Computed values

Crystal & Space group & Method & Remark & Result & experiment \\
\hline
C14 HfAl$_2$ & - & DFT-PBEsol & - & energy of formation -0.45 eV/atom & - \\
1T-SnSe$_2$ & - & r2SCAN+rVV10, corrected for spin-orbit coupling & - & calculated least direct gap 1.43 eV & smallest direct gap 1.97 eV (CdI2 type, single crystal, 77 K, allowed direct transitions, optical absorption edge) \\
B2 CoAl & Pm-3m & r2SCAN+D4 & in its own antiferromagnetic order & net moment 0.00 μB/atom & - \\
tetragonal TlInTe$_2$ & I4/mcm & vdW-DF3-opt2 & - & longitudinal speed of sound 2.49 km/s; transverse speed of sound 1.43 km/s; Debye temperature 147 K & Debye temperature 148 K (TlSe type) \\
Ag2 Y1 & I4/mmm & DFT-HSE06 & - & lattice constant a 3.735 Å; lattice constant c 9.264 Å & a = 3.701, c = 9.201 Å (MoSi2 type) \\
Fe2MnGa & Fm-3m & AM05 & in its own antiferromagnetic order & net moment 0.00 μB/atom & - \\
C1 Cs1 N1 S1 & Pnma & optB88-vdW & - & bulk modulus 16 GPa & bulk modulus 13.2 GPa (adiabatic) \\
B12 Zr1 & Fm-3m & DFT-HSE06 & - & energy of formation -0.22 eV/atom & - \\
NaCl-type CaSe & - & PBE+D3 & - & highest phonon at Γ with LO-TO splitting 265 cm⁻¹; LO phonon at Γ 265 cm⁻¹ & zone-centre LO phonon 220 cm⁻¹ \\
demicheleite-(I) (BiSI) & - & DFT-r2SCAN & - & cohesive energy 2.63 eV per atom & - \\
B2 YRh & Pm-3m & DFT-PBE & - & volume 20.2 Å³/atom & volume 19.77 Å³/atom (diffraction) \\
orthorhombic LiInS$_2$ & - & r2SCAN+D4 & - & calculated band gap 2.79 eV & band gap 3.6 eV \\
Hf2InC MAX phase & P63/mmc & SCAN & - & longitudinal speed of sound 4.88 km/s; transverse speed of sound 2.94 km/s; Debye temperature 374 K & Debye temperature 330 K (211 MAX phase, calorimetric) \\
hercynite (FeAl$_2$O$_4$) & - & DFT-r2SCAN & - & lattice constant a 8.132 Å & a = 8.149 Å (spinel) \\
trirutile-type NiTa$_2$O$_6$ & - & r2SCAN0 & - & calculated least direct gap 5.66 eV & - \\
hexagonal HoMnO$_3$ & P6$_3$cm & r2SCAN+D3 & - & volume 12.1 Å³/atom & volume 12.43 Å³/atom (diffraction) \\
spinel FeCr$_2$S$_4$ & - & optB86b-vdW & - & volume 16.9 Å³/atom & volume 17.83 Å³/atom (diffraction) \\
Ga2 Y1 & P6/mmm & RPBE & - & volume 21.8 Å³/atom & volume 21.05 Å³/atom (diffraction) \\
Co3 Nb1 & P6$_3$mc & HSE06+D3 & - & spin moment of Nb 0.50 μB; spin moment of Co 2.11 μB & - \\
Bi2CdS4 & C2/m & PBE0 & - & calculated band gap 2.82 eV & - \\
Cu1 H1 & P6$_3$mc & OFR2 & - & elastic constant C33 169 GPa; elastic constant C44 36.2 GPa; elastic constant C66 34.9 GPa & - \\
Ge3 Sc5 & P6$_3$/mcm & vdW-DF-cx & - & volume 19.6 Å³/atom & - \\
Li1 Nb3 O8 & P2$_1$/c & DFT-HSE06 & - & energy of formation -2.72 eV/atom & - \\
post-perovskite CaIrO$_3$ & - & optB88-vdW & - & bulk modulus 168 GPa & bulk modulus 180.2 GPa (powder, in situ x-ray diffraction under pressure) \\